We ran MACE-MPA-0 (machine-learned potential) on PbGeO3 (Pm-3m) and found that its average volume per atom is 12.0 Å³ per atom. In the lab, PbGeO3 (R-3) shows a volume of 17.08 Å³/atom (293 K, diffraction).

When a (110) slab of CoHfMoTi (F-43m) (thickness t = 4.4 Å) is calculated with HSEsol, the average DOS within approximately ±0.2 eV of the Fermi level is 0.979 states/eV per atom.

We ran mBEEF on a (010) slab of AsGeNSr2 (P2_1/m) (thickness t = 5.9 Å) and found that its electron affinity is 2.59 eV.

We ran PBEsol+SOC on a neutral rubidium vacancy defect (VRb) (7-fold site) in MnO2Rb (P-1) (24-atom simulation cell) (remark: not the ground state) and found that its total spin magnetic moment of the cell is 23 Bohr magnetons, its maximum spin magnetic moment on a single atom is 3.541 Bohr magnetons and its maximum absolute site-resolved orbital moment m_orb is 0.021 Bohr magnetons.

When a (100)-cut slab of Al2Au2Zr (≈8-Å-thick layer) is calculated with rMS-RPBEl, the average DOS within approximately ±0.2 eV of the Fermi level is 0.536 states/eV per atom.

We ran HISS on a neutral Ir vacancy (next to 10 Ir and 2 V) in VIr7 (Fm-3m) (32-atom cell) and found that its average DOS within approximately ±0.4 eV of the Fermi level is 0.601 states/eV per atom.

When a (101) slab of Cu4La5Zn (P4/mmm) (thickness t = 14.1 Å) is calculated with HSE06 hybrid DFT, the work function is 3.22 eV.

We ran HISS on substitutional selenium on the sulfur site (SeS) in La8NP3S3 (R-3m) (1 of 6 replaced) and found that its average DOS within approximately ±0.4 eV of the Fermi level is 0.508 states/eV per atom.